{"compound": "monoclinic LaAgSe2", "space_group": "P2/m", "method": "GGA-PBEsol", "mean atomic volume [Å³ per atom]": 27.5}
{"compound": "cubic Cs2NaZnF6", "space_group": "Fm-3m", "method": "rMS-RPBEl", "mean atomic volume [Å³ per atom]": 18.6}
{"compound": "orthorhombic Ta2MoSi6", "space_group": "C222", "method": "r²SCAN", "mean atomic volume [Å³ per atom]": 14.1}
{"compound": "trigonal Co2Sn2Si", "space_group": "P-3m1", "method": "MS2", "mean atomic volume [Å³ per atom]": 16.6}
{"compound": "TaVMoCu", "space_group": "F-43m", "method": "GGA-PBEsol", "mean atomic volume [Å³ per atom]": 14.5}
{"compound": "orthorhombic Ta4Mo3Pt", "space_group": "Pmmm", "method": "HSE", "mean atomic volume [Å³ per atom]": 16.5}
{"compound": "famatinite-type Cu3AsSe4", "system": "+1.6% strain applied along the [001] axis", "method": "r²SCAN", "mean atomic volume [Å³ per atom]": 21.5}
{"compound": "orthorhombic Ni2Te", "space_group": "Cmcm", "system": "(010) biaxial strain, ε = +0.5%", "method": "rVV10", "mean atomic volume [Å³ per atom]": 18.3}
{"compound": "orthorhombic ScAl3N4", "space_group": "Amm2", "method": "HSE", "mean atomic volume [Å³ per atom]": 11.8}
{"compound": "rhombohedral NaRhSe2", "space_group": "R-3m", "method": "r²SCAN", "mean atomic volume [Å³ per atom]": 20.3}
{"compound": "AlAs", "method": "GFN1-xTB (tight binding)", "mean atomic volume [Å³ per atom]": 21.7, "expt.": "volume = 22.67 Å³/atom (diffraction)"}
{"compound": "orthorhombic PbSn3Te3Se", "space_group": "Amm2", "method": "HSE", "mean atomic volume [Å³ per atom]": 31.9}
{"compound": "monoclinic Zn4S2SeTe", "space_group": "Pm", "system": "-1.6% strain applied along the [100] axis", "method": "GGA-PBEsol", "mean atomic volume [Å³ per atom]": 21.8}
{"compound": "rhombohedral B2PSb", "space_group": "R3m", "method": "GGA-PBEsol", "mean atomic volume [Å³ per atom]": 14.6}
{"compound": "tetragonal BeCuAgGeSe4", "space_group": "I-4", "method": "GGA-PBEsol", "mean atomic volume [Å³ per atom]": 21.2}
{"compound": "rhombohedral Mg2AlIn3Se8", "space_group": "R-3m", "method": "HSE", "mean atomic volume [Å³ per atom]": 24.9}
{"compound": "BaLi2AgZn", "space_group": "I4mm", "method": "AM05", "mean atomic volume [Å³ per atom]": 24.4}
{"compound": "tetragonal NaMgSb", "space_group": "P4/nmm", "method": "optB88-vdW", "mean atomic volume [Å³ per atom]": 27.6, "expt.": "volume = 27.57 Å³/atom (diffraction)"}
{"compound": "CsBe4P3", "space_group": "P4/mmm", "method": "LDA", "mean atomic volume [Å³ per atom]": 16.1}
{"compound": "tetragonal Te", "space_group": "P41", "method": "rVV10", "mean atomic volume [Å³ per atom]": 36.0, "expt.": "Te (P3121): volume = 33.94 Å³/atom (diffraction)"}
{"compound": "GeP2", "space_group": "Pa-3", "method": "MACE-MPA-0 (machine-learned potential)", "mean atomic volume [Å³ per atom]": 18.1}
{"compound": "tetragonal Li2CdBr4", "space_group": "P-42m", "method": "MACE-MPA-0 (machine-learned potential)", "mean atomic volume [Å³ per atom]": 31.1}
{"compound": "tetragonal BeOsGe", "space_group": "I4mm", "method": "LAK", "mean atomic volume [Å³ per atom]": 12.3}
{"compound": "monoclinic CaBiS3", "space_group": "C2/m", "method": "HSE", "mean atomic volume [Å³ per atom]": 27.4}
{"compound": "Cs2CaI3Cl", "space_group": "Immm", "method": "r²SCAN", "mean atomic volume [Å³ per atom]": 46.6}
{"compound": "cubic ZrCu2Zn", "space_group": "Fm-3m", "method": "mBEEF", "mean atomic volume [Å³ per atom]": 14.6, "expt.": "volume = 14.75 Å³/atom (diffraction)"}
{"compound": "TaNb3B2C2", "space_group": "Cm", "method": "PET-OMat-S (machine-learned potential)", "mean atomic volume [Å³ per atom]": 11.1}
{"compound": "MgZn2In2Se6", "space_group": "P1", "method": "MACE-MPA-0 (machine-learned potential)", "mean atomic volume [Å³ per atom]": 27.5}
{"compound": "cubic Pd2Si", "space_group": "Fm-3m", "method": "HSE", "mean atomic volume [Å³ per atom]": 15.2, "expt.": "Pd2Si (P-62m): volume = 13.94 Å³/atom (diffraction)"}
{"compound": "HfSiO4", "space_group": "P63mc", "method": "optPBE-vdW", "mean atomic volume [Å³ per atom]": 23.4, "expt.": "HfSiO4 (I41/amd): volume = 10.73 Å³/atom (diffraction)"}
{"compound": "Ge", "space_group": "P-62m", "method": "PET-OMAD-S (machine-learned potential)", "remark": "doubtful: it relaxed to a cell whose proportions differ from the given one's by over 8%", "mean atomic volume [Å³ per atom]": 18.3, "expt.": "Ge (Fd-3m): volume = 22.64 Å³/atom (298 K, diffraction)"}
{"compound": "monoclinic Sr4YSc7O16", "space_group": "Pm", "method": "r²SCAN", "mean atomic volume [Å³ per atom]": 12.7}